Computed values

[DFT-r2SCAN] Mg2SiTe4 in I-42m, no. 121: formation energy per atom = -0.61 eV per atom
[PET-OMat-S (machine-learned potential)] InAsS3Se in P1: incompressibility = 12 GPa
[DFT-r2SCAN] YAu2Cu3O6 in C2/m, no. 12: formation energy per atom = -1.01 eV per atom
[rVV10] C2P2O6S2 in C2/c, no. 15, at 6 GPa: minimum optical phonon frequency ω_min at the Γ point (imaginary modes negative) = 34.78 cm^-1
[DFT-PBEsol] NbAu in P4/mmm, no. 123: cell volume per atom = 16.9 Å³/atom
[WC] Pb2ZnOsO6 in I4/m, no. 87: magnetization M = 0.14 μB per atom
[HSE12s] VS in I41md: calculated band-gap energy = 0.00 eV
[DFT (LDA)] Ta2VWC3 in Cm, no. 8 (remark: doubtful: it includes the strain energy of another functional's geometry): formation energy per atom = -0.53 eV per atom
[optB88-vdW] TaNbMo2 in Pmmm, no. 47 (remark: doubtful: it includes the strain energy of another functional's geometry): formation energy per atom = -0.10 eV per atom
[optPBE-vdW] Ga6AlPSb6 in Imm2, no. 44 (remark: doubtful: the gap is so narrow that the bands may be crossed or inverted): calculated min. direct gap = 0.154 eV
[DFT-r2SCAN] Ge2Si2C in Imm2, no. 44, ε_biax = -3.6% in the (100) plane, all other strains zero: calculated band-gap energy = 0.00 eV
[MACE-MPA-0 (machine-learned potential)] K2Au4AsP in C2, no. 5, I-4-ordered (remark: doubtful): cell volume per atom = 32.0 Å³/atom
[DFT-PBEsol] Mg3Cd3S4Se2 in P3m1, on the lattice of Mg3Zn3S4Se2: hole effective mass (harmonic mean over directions) = 0.453 m0
[DFT-r2SCAN] TaNbMo8 in P4/m, no. 83, +0.5% (100) biaxial strain: length of lattice vector c = 3.190 angstrom, volumetric mass density = 10.69 g/cm3, ⟨dNN⟩ = 2.737 angstrom, shortest bond length from Ta to its first coordination sphere = 2.772 angstrom, maximum first-shell bond length around tantalum = 2.788 angstrom, out-of-plane strain ε⊥ for the (100) orientation = -0.496 %
[r²SCAN+D3(BJ)-ATM] Ca6SO2Cl6 in P-31m, no. 162: cell volume per atom = 22.6 Å³/atom
[DFT-PBEsol] CaCoAgSi2 in I-4m2: cell volume per atom = 16.5 Å³/atom
[PBEsol+DMFT] Co3Pd in P-6m2, no. 187: largest local d moment surviving at long times in the paramagnet = 1.074 Bohr magnetons, maximum instantaneous local moment of a d shell = 1.708 Bohr magnetons, quasiparticle mass enhancement 1/Z = 2.630
[DFT-PBEsol] In2ScAlO6 in C2/m, no. 12: cell volume per atom = 11.0 Å³/atom
[DFT-r2SCAN] GdFeGe2 in Cmcm, no. 63 (remark: doubtful: it relaxed to a cell whose proportions differ from the given one's by over 8%): magnetization M = 2.29 μB per atom
[DFT-HSE06] Na2HF in P4/mmm, no. 123: cell volume per atom = 13.0 Å³/atom
[M06-HF] Sc4Te3S4 in C2/m, no. 12: calculated band-gap energy = 6.51 eV
[DFT-PBEsol] Zn3InAlSe6 in R3, no. 146, +1.5% (0001) biaxial strain: calculated band-gap energy = 1.19 eV
[MS0] anatase (titanium dioxide), -1.5% strain along the [100] axis, no transverse cell relaxation: median of the optical transition energies = 6.182 eV, E(ε) − E(0) = 3.639 meV/atom, uniaxial tensile stress (negative in compression) = -5.992 GPa
[B1WC] Bi2WO6 in C2/m, -4.5% uniaxial strain along [010], other dimensions held: calculated band-gap energy = 3.09 eV
[AM05] URuGa in P-62m, no. 189: mean density of states in a window of roughly ±0.2 eV centred on EF = 1.839 states/eV per atom, near-EF spin polarization = 49.51 %, max. atomic spin moment ms = 1.321 Bohr magnetons
[PET-OMat-S (machine-learned potential)] manganese(II) oxide in Cm, no. 8 (remark: doubtful): cell volume per atom = 14.3 Å³/atom; vs experimental value: MnO (Fm-3m): volume = 10.98 Å³/atom (diffraction)
[DFT-HSE06] Sc4CoCu2Ga in R-3m: calculated band-gap energy = 0.00 eV
[r²SCANh] SrAl2P2 in P6_3/mmc, no. 194: cell volume per atom = 22.7 Å³/atom
[DFT-r2SCAN] ErIrSi3 in I4mm, no. 107, +1.6% strain along the [001] axis, no transverse cell relaxation: mean density of states in a window of roughly ±0.2 eV centred on EF = 1.106 states/eV per atom, near-EF spin polarization = -79.41 %, max. atomic spin moment ms = 2.559 Bohr magnetons, E(ε) − E(0) = 3.191 meV/atom, uniaxial tensile stress (negative in compression) = 3.826 GPa
[PET-OMAD-S (machine-learned potential)] NbB2 in P63/mmc: shear modulus (VRH average) = 197.0 GPa, VRH-averaged elastic modulus E = 466.6 GPa, elastic constant C11 = 486.3 GPa, elastic constant C12 = 96.12 GPa, elastic constant C13 = 129.6 GPa, elastic constant C33 = 540.4 GPa; vs experimental value: NbB2 (P6/mmm): Young's modulus = 630 GPa
[r²SCANh] In2SnGeO7 in Cm: calculated min. direct gap = 3.361 eV
[rVV10] Cu2HfTe3 in P2_1/m, no. 11: calculated band-gap energy = 0.00 eV